Simulation summary

Cu2GeSe3 in P31m / DFT-LDA / average volume per atom 21.0 Å3/atom; vs measured: Cu2GeSe3 (Cc): volume = 21.48 Å³/atom (293 K, diffraction)
Al6Ir2CoTi3 in Cmmm, at 5 GPa / SCAN / N(E) within ~0.4 eV of EF 0.581 states/eV per atom
ordered SrCo3Al0.5Ga1.5 in P-6m2 / PBEsol+DMFT / calculated Eg 0.00 eV
InAuZr in P63/mmc / r2SCAN+rVV10 / heat of formation -0.51 eV per atom
ScGaAl2N4 in P3m1, at 3 GPa / Hartree-Fock / calculated Eg 11.34 eV
monoclinic Cu2SiS3, +3.6% axial strain along [001] at fixed cross-section / DFT (PBEsol) / calculated Eg 0.86 eV; vs measured: unstrained Cu2SiS3 (Cc): band gap = 2.56 eV (powder)
ZnCuAu in P3m1 / DFT (PBEsol) / heat of formation -0.11 eV per atom
In2Ti2N in R-3m / DFT (PBEsol) (remark: without LO-TO splitting) / highest phonon wavenumber at q = 0 (without LO–TO splitting) 591 cm^-1
ZnMg2O3 in C2/m / DFT (PBEsol) / lowest zone-center optical phonon frequency (negative if imaginary) 153.2 cm^-1 / average lattice thermal conductivity at 300 K 12.26 W m-1 K-1 / isotopically pure lattice thermal conductivity κ_pure at 300 K, averaged over x, y and z 12.53 W m-1 K-1
SiC in P42/mnm, biaxially strained by +1.6% in the (001) plane / MACE-MPA-0 (machine-learned potential) / average volume per atom 11.3 Å3/atom; vs measured: unstrained SiC (R3m): volume = 10.33 Å³/atom (diffraction)
Rh2RuScB in P4/mmm / OFR2 / heat of formation -0.59 eV per atom
VGaO4 in Cmcm / WC / mh* (harmonic average over directions) 1.775 m_e
BaAuH3 in R3m / SG4 / calculated Eg 0.41 eV
In2CdBa2O6 in C2/m / HISS / average volume per atom 17.5 Å3/atom
GaHg2AgSe4 in I-42m / DFT-LDA / average volume per atom 25.6 Å3/atom
CsKPdC2 in P3m1 / HSE06 hybrid DFT / lowest zone-center optical phonon frequency (negative if imaginary) 36.03 cm^-1
RuPt in P4/mmm, +4.5% shear strain between [100] and [001] / rSCAN / N(E) within ~0.2 eV of EF 1.361 states/eV per atom / Fermi-surface average of vF 4.943 10⁵ m/s
InGaSbAs in P3m1 / rSCAN / calculated Eg 0.00 eV
HfS3 in P21/m / r2SCAN+D3(BJ) / lattice parameter a 5.096 Å / b-axis lattice constant 3.595 Å / unit-cell parameter c 8.976 Å / calculated density 5.594 g/cc / average nearest-neighbor distance 2.329 Å / cell angle beta (conventional cell) 97.33 °; vs measured: a = 5.114, b = 3.608, c = 8.974 Å (monoclinic ZrSe3-type, powder XRD, on the paper's own axes), density = 5.7 g/cm³
gamma-FeSi2, biaxially strained by +3.6% in the (001) plane / HSE06 hybrid DFT / average volume per atom 12.8 Å3/atom; vs measured: unstrained FeSi2 (P4/mmm): volume = 12.47 Å³/atom (diffraction)
RuV3 in Cmcm, cell parameters taken from Ti3Ru / r2SCAN meta-GGA / N(E) within ~0.2 eV of EF 0.707 states/eV per atom
AlAuTa in I4mm / DFT (PBEsol) / lowest zone-center optical phonon frequency (negative if imaginary) 93.62 cm^-1
GeSi2 in P3m1 / PBEsol on HSE06 bands + spin-orbit coupling (remark: doubtful) / hole mobility within the (001) plane at 300 K 1409 cm² V⁻¹ s⁻¹ / 300 K mobility of holes averaged over directions perpendicular to the stress 1409 cm² V⁻¹ s⁻¹
ZrAg2TeO6 in R3 / DFT (PBEsol) (remark: doubtful) / ε∞ (isotropic average) 5.732 / long-wavelength refractive index n∞ averaged over polarisation directions 2.394